Calculated properties

According to GGA-PBEsol, the (001) surface of W2Re [Fmmm] (6.6 Å film) has a work function of 4.9 eV. According to GGA-PBE, the (101) surface of C16 Zr2Ni [I4/mcm, No. 140] (slab thickness = 8.2 Å) has a work function of 3.5 eV. At the optB86b-vdW level, a slab cut parallel to the (001) plane of CrB (~9 Å thick, outermost Cr replaced by W) shows a work function of 4.6 eV. At the GGA-PBE level, the (100) surface of LaIrSi3 [I4mm, No. 107] (slab thickness = 4.3 Å) shows a work function of 4.2 eV. At the GGA-PBE level, Nb_{Ta} in a sheet of TaIrTe4 (doped with 25% niobium) shows a work function of 4.5 eV. At the GGA-PBE level, the (100) surface of BaPb [Cmcm, No. 63] (slab thickness = 5.3 Å) shows a work function of 2.1 eV. At the GGA-PBEsol level, the (110) surface of D03 Fe3Ga (slab thickness = 6.0 Å) shows a work function of 4.8 eV. At the vdW-DF2 level, the (100) surface of Sr2LaTaAs4 [C2/m] (14.3 Å film) shows a work function of 1.2 eV. In experiments on SiC (phase not stated), the work function is 3.5 eV (apparent (Richardson) work function, thermionic emission). According to GGA-PBEsol, the (100) surface of SiC [Ama2] (5.7 Å film) has a work function of 4.6 eV. According to GGA-PBE, the (100) surface of ordered NiGe0.5Si0.5 [P21, No. 4] (slab thickness = 9.3 Å) has a work function of 4.6 eV. According to GGA-PBEsol, N substituting for C in a sheet of C (under +1.5% of biaxial strain in its plane, 3.12% N) has a work function of 3.7 eV. At the rev-vdW-DF2 level, the (110) surface of W2GeSi3 [P4mm] (6.9 Å film) shows a work function of 4.6 eV. At the LDA level, the (010) surface of Ag3O4 [P21/c, No. 14] (slab thickness = 13.8 Å) shows a work function of 6.5 eV. According to GGA-PBE, the (0001) surface of Zr3CN [R-3, No. 148] (slab thickness = 21.1 Å) has a work function of 4.1 eV. According to GGA-PBE, the (100) surface of FeTeSe [Pmn21] (5.6 Å film) (remark: doubtful) has a work function of 4.7 eV. At the GGA-PBEsol level, the (110) surface of FeNi2 [Pmmm] (4.0 Å film) shows a work function of 5.0 eV. At the GGA-PBE level, the (11-20) surface of Ti4C3N [R-3m, No. 166] (slab thickness = 7.6 Å) shows a work function of 3.6 eV. At the GGA-PBEsol level, the (0001) surface of Au2Cu [P-3m1, No. 164] (slab thickness = 6.6 Å) (remark: doubtful: the k-mesh, or the interpolation on it, may be too coarse) shows a work function of 4.9 eV. Measurements on the (0001) surface of Co (P63/mmc) find a work function of 5.1 eV (hcp, (0001) face, 300 K, photoemission). According to LDA, the (0001) surface of alpha-Co [P63/mmc, No. 194] (slab thickness = 5.9 Å) has a work function of 4.2 eV. According to r²SCAN, a slab cut parallel to the (11-20) plane of CoPt (t_film ≈ 8 Å, surface ∥ parent {110}_cubic) has a work function of 4.8 eV. At the LDA level, the (100) surface of Zr4PtZn [C2/m, No. 12] (slab thickness = 10.9 Å) shows a work function of 3.3 eV. According to r²SCAN, the (010) surface of CoNiGeSi [Pmc21, No. 26] (slab thickness = 17.7 Å) has a work function of 4.3 eV. At the GGA-PBE level, the (100) surface of BaCuNiAs2 [I-4m2, No. 119] (slab thickness = 8.4 Å) shows a work function of 3.8 eV. According to GGA-PBEsol, the (11-20) surface of FeCoSi4 [R-3m, No. 166] (slab thickness = 3.8 Å) (remark: doubtful) has a work function of 4.8 eV. According to vdW-DF-cx, the (110) surface of B2 HfRu [Pm-3m] (11.3 Å film) has a work function of 4.1 eV. At the LDA level, the (010) surface of TiSi [Cmmm, No. 65] (slab thickness = 8.4 Å) shows a work function of 3.9 eV. At the r2SCAN+rVV10 level, the (101) surface of CuAu-type NaBi (slab thickness = 14.1 Å) shows a work function of 3.5 eV. According to r2SCAN+rVV10, the (100) surface of ThCoSi3 [I4mm, No. 107] (slab thickness = 8.3 Å) has a work function of 3.9 eV. At the r²SCAN level, the (0001) surface of covellite CuS (slab thickness = 13.7 Å) shows a work function of 3.7 eV. According to LDA, the (110) surface of ZrTaC2 [P4/mmm, No. 123] (slab thickness = 6.9 Å) has a work function of 3.5 eV. According to r²SCAN, a (010) film of Ga (about 12 Å thick) has a work function of 4.6 eV. According to GGA-PBE, the (001) surface of ε-FeSi [P213] (6.7 Å film) (remark: doubtful) has a work function of 4.6 eV.